{"compound": "Ni6InAs", "space_group": "P4/mmm", "method": "DFT-r2SCAN", "Im ε_inter at ħω = 3 eV": 9.9, "Im ε_inter at ħω = 5 eV": 8.7}
{"compound": "AgSb2", "space_group": "P21/c", "system": "121Sb Mössbauer spectrum", "method": "r²SCAN+rVV10", "average isomer shift relative to InSb [mm/s]": -1.03}
{"compound": "BaY₅Zn₆", "space_group": "Cmmm", "method": "DFT-r2SCAN", "electric field gradient Vzz at Ba [×10²¹ V/m²]": -0.67, "Ba-site field-gradient asymmetry parameter": 0.03, "Ba NQCC (absolute value) [MHz]": 3.84, "highest Ba NQR frequency [MHz]": 1.92}
{"compound": "LiMoF6", "space_group": "C2/m", "method": "DFT-HSE06", "computed band gap Eg [eV]": 2.19}
{"compound": "ScZrSe₂", "space_group": "Imm2", "method": "DFT-r2SCAN", "NN Sc–Se separation [angstrom]": 2.73, "NN Zr–Se separation [angstrom]": 2.73}
{"compound": "orthorhombic BaSi2", "space_group": "Pnma", "method": "DFT-r2SCAN", "dE_g/dP [meV/GPa]": -64.0, "computed derivative of the band gap with respect to ln V [eV]": 2.15, "computed dE_g^dir/d ln V [eV]": 1.86, "bulk modulus B [GPa]": 33.7, "lab value": "bulk modulus 27.94 GPa (powder, high-pressure X-ray diffraction)"}
{"compound": "AgTaF₆ (silver hexafluorotantalate)", "space_group": "R-3", "method": "DFT-r2SCAN", "dE_g/dP [meV/GPa]": -95.0, "computed derivative of the band gap with respect to ln V [eV]": 1.02, "computed dE_g^dir/d ln V [eV]": 1.09, "bulk modulus B [GPa]": 10.8}
{"compound": "La₂CoRu₂", "space_group": "Immm", "method": "DFT-r2SCAN", "magnetization M [μB/atom]": 0.57}